DFT results

With PBE, we obtain for CrMn4GeC in Cmc21 a largest spin moment on one atom of 2.980 μB.

Calculations on MgAg2NiF7 in Imma with r2SCAN yield a largest spin moment on one atom of 1.820 μB.

In experiments on unstrained BiFeO3 (rhombohedrally distorted perovskite, R3c), the ordered moment is 4.11 μB (single crystal, for Fe). Calculations on rhombohedral BiFeO3 in R3c (+2% biaxial strain in the (0001) plane) with MS2 yield a largest spin moment on one atom of 2.091 μB.

With HSE03, we obtain for FeGeO3 in #15 ((001) plane strained biaxially by +3%) a largest spin moment on one atom of 3.430 μB.

Calculations on double perovskite OsCdBa2O6 (under 3 GPa pressure) with HSEsol yield a largest spin moment on one atom of 0.925 μB.

Calculations on Pd2CoAs in #62 with PBE yield a largest spin moment on one atom of 0.790 μB.

With PBE, we obtain for Y3NiB4 in Immm a largest spin moment on one atom of 0.000 μB.

In experiments on MnS (α, Fm-3m), the ordered moment is 5 μB (for Mn, low temperature, neutron diffraction). Calculations on MnS in #194 with WC yield a largest spin moment on one atom of 3.911 μB.